Computed values

MoP in P-6m2, -1.5% uniaxial strain along [11-20], other dimensions held / PET-OMAD-S (machine-learned potential) (remark: without LO-TO splitting) / ω_max(Γ) 410 cm⁻¹ [measured: unstrained MoP (P-6m2): highest zone-centre phonon 409 cm⁻¹ (single crystal, Raman at room temperature)]
rock-salt AgBr in Fm-3m, at 8 GPa / PET-OMAD-S (machine-learned potential) (remark: without LO-TO splitting) / ω_max(Γ) 130 cm⁻¹ [measured: AgBr (Fm-3m) at ambient pressure: highest zone-centre phonon 79 cm⁻¹ (290 K, far-infrared reflection)]
B2 MgAg in Pm-3m, at 15 GPa / PET-MAD-S 1.6 (machine-learned potential) (remark: without LO-TO splitting) / ω_max(Γ) 279 cm⁻¹
AlRu2Ti3 in P4/mmm, tetragonal / DFT-PBEsol (remark: without LO-TO splitting) / ω_max(Γ) 353 cm⁻¹
C2HfSi in R3m, rhombohedral, biaxial ε∥ = -2.4%, (0001) plane / DFT-PBEsol (remark: without LO-TO splitting) / ω_max(Γ) 798 cm⁻¹
D022 Al3Ti, under an applied pressure of 1.5 GPa / DFT-PBEsol (remark: without LO-TO splitting) / ω_max(Γ) 357 cm⁻¹
rutile SnO2 in P42/mnm, -3% biaxial strain in the (001) plane / DFT-PBEsol (remark: without LO-TO splitting) / ω_max(Γ) 787 cm⁻¹ [measured: unstrained SnO2 (rutile, P42/mnm): highest zone-centre phonon 782 cm⁻¹ (single crystal, B2g, Raman active)]
ceria (CeO2) in Fm-3m, -2% biaxial strain in the (001) plane / SevenNet-0 (machine-learned potential) (remark: without LO-TO splitting) / ω_max(Γ) 440 cm⁻¹ [measured: unstrained CeO2 (cubic fluorite, Fm-3m): highest zone-centre phonon 464 cm⁻¹ (ceramic, 300 K, Raman scattering)]
CCaN2 in R-3m, rhombohedral, uniaxial strain ε = +3% along [0001] / DFT-PBEsol (remark: without LO-TO splitting) / ω_max(Γ) 2042 cm⁻¹ [measured: unstrained CCaN2 (R-3m): highest zone-centre phonon 2031 cm⁻¹ (powder, IR absorption)]
alpha-NaAlO2 in R-3m / DFT-PBEsol (remark: without LO-TO splitting) / ω_max(Γ) 664 cm⁻¹
Al4AsP3 in P-4m2, tetragonal / GFN1-xTB (tight binding) (remark: without LO-TO splitting) / ω_max(Γ) 420 cm⁻¹
La2Se3 in P-3m1, trigonal / DFT-PBEsol (remark: without LO-TO splitting) / ω_max(Γ) 175 cm⁻¹
Be in P63/mmc, hexagonal, under an applied pressure of 2.5 GPa / DFT (r2SCAN) (remark: without LO-TO splitting) / ω_max(Γ) 724 cm⁻¹
fluorite CdF2, in the CaF2 lattice / PBEsol+D3 (remark: without LO-TO splitting) / ω_max(Γ) 305 cm⁻¹ [measured: unstrained CdF2 (Fm-3m): highest zone-centre phonon 315 cm⁻¹ (300 K, Raman scattering)]
half-Heusler AgMgSb / DFT-PBEsol (remark: without LO-TO splitting) / ω_max(Γ) 180 cm⁻¹
BAl2P3 in Imm2 / DFT-PBEsol (remark: without LO-TO splitting) / ω_max(Γ) 679 cm⁻¹